At the PBEsol level, Pd2Mn12NiFe (space group #38) (remark: doubtful: the cells may be in different spin or electronic states, so their differences needn't come from the stated change) shows a net magnetic moment μ of 0.1 μB per atom.
According to r2SCAN, the YMg2Sr(110) surface (space group #123) (13.9 Å slab) has a near-Fermi-level density of states (DOS, window half-width ≈ 0.2 eV) of 1.105 states/eV per atom.
According to LDA, a neutral Al-on-P antisite (4-fold site) in La2Ni4AlP3 (space group P-4m2) (30-atom cell) has a near-Fermi-level density of states (DOS, window half-width ≈ 0.4 eV) of 0.585 states/eV per atom.
At the r2SCAN level, the Ba2Zn2SiSn(11-20) surface (space group #187) (4.5 Å slab) shows a ⟨d_NN⟩ of 2.709 Å, a geometric slab thickness excluding atomic radii of 2.712 Å and a minimum atomic pair distance r_min of 2.291 Å.
According to WC, AlBiS2 (space group P2/c) (remark: doubtful: it includes the strain energy of another functional's geometry) has a formation energy from the elements of -0.9 eV per atom.
According to MS1, ScLi2KSb2 (space group #12) has a directionally averaged hole effective mass (harmonic mean) of 0.378 m₀.
At the PBEsol level, wolframite-type MoFeO4 shows a softest optical mode frequency at q = 0 (negative if unstable) of 106.1 1/cm.
According to r2SCAN, PdTiGe (space group #186) has a volume per atom of 16 Å³/atom. In the lab, PdTiGe (P-62m) shows a volume of 15.52 Å³/atom (293 K, diffraction).